Simulation summary

Q: What does PET-MAD-S 1.6 (machine-learned potential) give for ordered Cd0.6Zn0.4S0.2Te0.8 (Cm) ((010) in-plane biaxial strain of -3.6%, no out-of-plane cell relaxation) (remark: without LO-TO splitting)?
A: The highest-frequency Γ mode without LO–TO splitting is 314 cm-1.

Task: estimate the DFT-r2SCAN result for Tl3ClBr2 (Immm) (remark: without LO-TO splitting).
Answer: highest-frequency Γ mode without LO–TO splitting 114 cm-1

Q: What does DFT-r2SCAN give for Cs2CdS2 (Ibam) (+1.6% biaxial strain in the (010) plane, other dimensions held) (remark: without LO-TO splitting)?
A: The highest-frequency Γ mode without LO–TO splitting is 261 cm-1.

Task: estimate the SevenNet-l3i5 (machine-learned potential) result for orthorhombic CrB (remark: without LO-TO splitting).
Answer: highest-frequency Γ mode without LO–TO splitting 792 cm-1

Task: estimate the PET-MAD-S 1.6 (machine-learned potential) result for SrYAgSe3 (Cmcm) (remark: without LO-TO splitting).
Answer: highest-frequency Γ mode without LO–TO splitting 191 cm-1

Task: estimate the DFT-PBEsol result for gamma-Ge3N4 (Fd-3m) (remark: without LO-TO splitting).
Answer: highest-frequency Γ mode without LO–TO splitting 825 cm-1
Experimentally, it has a highest zone-centre phonon of 854 cm⁻¹ (polycrystal, Raman).

Q: What does DFT-PBEsol give for ZnSnF6 (R-3) (-1.5% biaxial strain in the (0001) plane) (remark: without LO-TO splitting)?
A: The highest-frequency Γ mode without LO–TO splitting is 594 cm-1.

Q: What does rVV10 give for SiSSe (C2/m) (at 4 GPa) (remark: without LO-TO splitting)?
A: The highest-frequency Γ mode without LO–TO splitting is 555 cm-1.

Task: estimate the PET-OMat-S (machine-learned potential) result for SrSnTe2 (R-3m) (remark: without LO-TO splitting).
Answer: highest-frequency Γ mode without LO–TO splitting 128 cm-1

Q: What does DFT-PBEsol give for SnGe2O6 (P-31m) (remark: without LO-TO splitting)?
A: The highest-frequency Γ mode without LO–TO splitting is 718 cm-1.

Q: What does PET-MAD-S 1.6 (machine-learned potential) give for Ba2Zn2PSbF2 (P4mm) (remark: without LO-TO splitting)?
A: The highest-frequency Γ mode without LO–TO splitting is 291 cm-1.

Q: What does DFT-r2SCAN give for Sr4Br3Cl5 (Pm) (+3.6% shear strain between [100] and [010]) (remark: without LO-TO splitting)?
A: The highest-frequency Γ mode without LO–TO splitting is 203 cm-1.

Task: estimate the r2SCAN+D3(BJ)-ATM result for TiSiO4 (Pnc2) (remark: without LO-TO splitting).
Answer: highest-frequency Γ mode without LO–TO splitting 881 cm-1

Q: What does PET-OMAD-S (machine-learned potential) give for InGa2Sb3 (P63mc) (remark: without LO-TO splitting)?
A: The highest-frequency Γ mode without LO–TO splitting is 209 cm-1.

Q: What does MACE-MPA-0 (machine-learned potential) give for Rb2MgCl2Br2 (I4/mmm) (remark: without LO-TO splitting)?
A: The highest-frequency Γ mode without LO–TO splitting is 218 cm-1.

Q: What does PBEsol+D4 give for Na2MgSiSe4 (I-42m) (remark: without LO-TO splitting)?
A: The highest-frequency Γ mode without LO–TO splitting is 411 cm-1.

Q: What does DFT-PBEsol give for Hf2NbV5S12 (P1) ((001) in-plane biaxial strain of +2.4%) (remark: without LO-TO splitting)?
A: The highest-frequency Γ mode without LO–TO splitting is 435 cm-1.

Task: estimate the PET-OMat-S (machine-learned potential) result for LaNiGe2Sn (I4mm) (remark: without LO-TO splitting).
Answer: highest-frequency Γ mode without LO–TO splitting 226 cm-1

Q: What does DFT-r2SCAN give for PdCu4 (I4/m) (+2.25% uniaxial deformation along [001]) (remark: without LO-TO splitting)?
A: The highest-frequency Γ mode without LO–TO splitting is 226 cm-1.

Q: What does DFT-HSE06 give for Ta2NbRu (P4/mmm) ((100) in-plane biaxial strain of -0.75%) (remark: without LO-TO splitting)?
A: The highest-frequency Γ mode without LO–TO splitting is 263 cm-1.

Q: What does DFT-PBEsol give for TaNbCu3Al3 (P4mm) ((001) in-plane biaxial strain of +3%) (remark: without LO-TO splitting)?
A: The highest-frequency Γ mode without LO–TO splitting is 311 cm-1.

Task: estimate the PET-MAD-S 1.6 (machine-learned potential) result for Ca2CuZn3 (R-3m) (remark: without LO-TO splitting).
Answer: highest-frequency Γ mode without LO–TO splitting 216 cm-1

Q: What does HSE12s give for Mg2YAg3 (P4/mmm) (remark: without LO-TO splitting)?
A: The highest-frequency Γ mode without LO–TO splitting is 211 cm-1.

Task: estimate the DFT-r2SCAN result for Pb2MgSSe2 (Imm2) (-0.75% uniaxial strain along [100]) (remark: without LO-TO splitting).
Answer: highest-frequency Γ mode without LO–TO splitting 221 cm-1